{"formula": "CsCrCl3", "sg": "C2/m", "case": "(100) surface, 6.2 Å film", "xc": "r²SCAN", "remark": "not the ground state", "surface energy [J/m²]": 0.14}
{"formula": "(11-20)-oriented hexagonal La2O2S surface", "case": "6.1 Å thin film", "xc": "SevenNet-0 (machine-learned potential)", "surface energy [J/m²]": 0.84}
{"formula": "(001)-oriented FeB-type TiSi surface", "sg": "Pnma, No. 62", "case": "5.0 Å thin film", "xc": "WC", "remark": "doubtful: it includes the strain energy of another functional's geometry", "surface energy [J/m²]": 2.58}
{"formula": "Sn3SiGe5C9", "sg": "P31m", "xc": "r²SCAN+D3(BJ)", "theoretical widest gap near the Fermi level [eV]": 1.473, "theoretical gap between filled and empty levels [eV]": 1.473}
{"formula": "In3Sn2", "sg": "C2/m, No. 12", "xc": "GGA-PBE", "lattice constant a [Å]": 17.54, "lattice constant b [Å]": 4.694, "lattice constant c [Å]": 3.416, "density [g/cm³]": 6.964, "mean distance to the nearest neighbour [Å]": 3.330, "β of the conventional cell [°]": 99.43}
{"formula": "MnFePtNi", "sg": "P4mm", "case": "neutral Ni vacancy, 32-atom cell, from the pure elements", "xc": "r²SCAN", "remark": "doubtful: it includes the strain energy of another functional's geometry", "defect formation energy [eV]": 1.52}
{"formula": "HfZr2AlC4", "sg": "Pmmm, No. 47", "case": "V_C× defect (next to 2 Al, 2 Hf and 2 Zr), 32-atom supercell, elemental reference states", "xc": "r²SCAN", "defect formation energy [eV]": -1.22}
{"formula": "(001)-oriented AlPO4 surface", "sg": "P2_1, No. 4", "case": "4.5 Å thin film", "xc": "HSE", "electron affinity [eV]": 2.29}
{"formula": "ScAlB2N4", "sg": "Pm, No. 6", "xc": "r²SCAN", "volume [Å³ per atom]": 8.8}
{"formula": "fergusonite LaNbO4", "xc": "GGA-PBE", "theoretical smallest direct gap [eV]": 3.749, "observed": "optical gap = 4.35 eV (from a fit that allows for excitons, at an unstated temperature, by diffuse reflectance, on a powder)"}
{"formula": "(110)-oriented RuCuAl surface", "sg": "F-43m, No. 216", "case": "4.0 Å thin film", "xc": "PW91", "remark": "doubtful: it includes the strain energy of another functional's geometry", "surface energy [J/m²]": 1.17}
{"formula": "GeSi7", "sg": "R3", "case": "Sb substituting for Ge, 1 in 4", "xc": "LDA", "remark": "doubtful", "density of states within about 0.4 eV of the Fermi level [states/eV per atom]": 0.186}
{"formula": "In6PAs5", "sg": "P3m1, No. 156", "case": "P_As× defect (site 2 of 5), supercell of 36 atoms", "xc": "GGA-PBE", "mean outward shift of the defect site's first shell of neighbours [Å]": -0.068, "largest shift of a host atom [Å]": 0.071}
{"formula": "Ta3Se5S", "case": "nanosheet", "xc": "GGA-PBE", "mean distance to the nearest neighbour [Å]": 2.552, "height between the outermost atoms [Å]": 3.419, "lattice constant a [Å]": 5.970, "mean distance from S to its 3 nearest neighbours [Å]": 2.471, "mean distance from Se to its 3 nearest neighbours [Å]": 2.616}
{"formula": "GaSe", "case": "Sn_Ga defect in a sheet, on 1 of 18 sublattice sites", "xc": "LDA", "remark": "doubtful", "net spin moment of the cell [μB]": 0.499, "largest spin moment on one atom [μB]": 0.071}
{"formula": "Hf2TiSiO8", "sg": "I-4m2", "xc": "GGA-PBE", "mean electronic relative permittivity": 4.458, "long-wavelength refractive index (mean over directions)": 2.111, "birefringence (extraordinary less ordinary index)": 0.155}